We ran r²SCAN on B2 TiRu (Pm-3m) (at 2 GPa) and found that its calculated band gap is 0.00 eV. As measured, TiRu (B2, Pm-3m) at ambient pressure has a band gap of 0 eV (a metal, no gap).
When monoclinic ordered Sn0.75Ge0.25O (C2/m) is calculated with GLLB-SC, the mean electron effective mass is 0.45 electron masses.
When monoclinic CoIrNi2Si4 (Pm) is calculated with MACE-MPA-0 (machine-learned potential) (remark: without LO-TO splitting), the highest zone-center phonon frequency is 395 cm⁻¹.
We ran PET-OMat-S (machine-learned potential) on monoclinic ordered GeS0.5Se0.5 (Pm) (remark: doubtful: it includes the strain energy of another functional's geometry) and found that its formation energy is -0.23 eV per atom.
We ran GGA-PBE on hexagonal CFKO3Sr (P-6m2) (biaxially strained by +3% in the (11-20) plane) and found that its strain normal to the (11-20) plane is -1.814 %.
When a two-dimensional (2D) nanosheet of germanium(II) sulfide is calculated with HSE06@PBE, the calculated band gap is 2.53 eV.
When tetragonal ceric oxide (P4_2/mnm) is calculated with PET-OMat-S (machine-learned potential), the volume is 16.1 Å³ per atom. In the lab, CeO2 (Fm-3m) shows a volume of 13.18 Å³/atom (298 K, diffraction).
We ran r²SCAN on CdCl2 (R-3m) (-0.75% biaxial strain in the (0001) plane) and found that its calculated band gap is 4.16 eV. In experiments on unstrained CdCl2 (R-3m), the band gap is 6.4 eV (single crystal, near-normal-incidence reflectance).
We ran GGA-PBEsol on orthorhombic O8Ru3Ta (Cmmm) and found that its formation energy is -1.59 eV per atom.
We ran GGA-PBEsol on tetragonal sodium octafluoroprotactinate (I4/mmm) ([001] axis strained by +2.4%, remaining dimensions unchanged) (remark: without LO-TO splitting) and found that its highest zone-center phonon frequency is 527 cm⁻¹.
When monoclinic Ba4CoMnO6 (Cc) is calculated with r²SCAN, the largest spin moment on one atom is 4.260 μB.
We ran GGA-PBE on tetragonal niobium digermanide (I4/mmm) (remark: without LO-TO splitting) and found that its highest zone-center phonon frequency is 211 cm⁻¹.
When tetragonal ordered GeS0.2Te0.8 (I4/mmm) (at 4 GPa) is calculated with PET-OMat-S (machine-learned potential), the volume is 24.1 Å³ per atom.
When monoclinic InN6Sc5 (C2/m) is calculated with GGA-PBE (remark: doubtful: it includes the strain energy of another functional's geometry), the formation energy is -1.53 eV per atom.
When alpha-trigermanium tetranitride (at 16 GPa) is calculated with PET-MAD-S 1.6 (machine-learned potential), the lowest optical phonon at the zone centre (negative if imaginary) is 108.0 cm⁻¹.
When TaW3Ag (Cm) (+2% uniaxial strain along [001], other dimensions held) is calculated with EAM (force field), the energy relative to the unstrained cell is 7.733 meV/atom and the uniaxial stress, positive in tension is 7.124 GPa.